Computed values

## TiCuGe (space group P63mc, #186), neutral Cu monovacancy, relative to the pure elements, supercell of 36 atoms
r2SCAN+SOC results
remark: doubtful: it includes the strain energy of another functional's geometry
formation energy: 0.19 eV

## InRuSc2 (space group P4/mmm, #123)
r²SCAN results
lattice constant a: 3.304 Å
lattice constant c: 7.118 Å
density: 6.537 g/cm³
mean distance to the nearest neighbour: 2.863 Å
shortest distance between two atoms: 2.781 Å
measured: a = 3.303, c = 7.052 Å (293 K, diffraction)

## (100) YGe3 surface (space group Cmcm, #63), 6.0 Å thick
r²SCAN results
surface energy: 1.25 J/m2

## (11-20) NiRhSi4 surface (space group R-3m, #166), 3.9 Å thick
HSE results
density of states within about 0.2 eV of the Fermi level: 0.295 states/eV per atom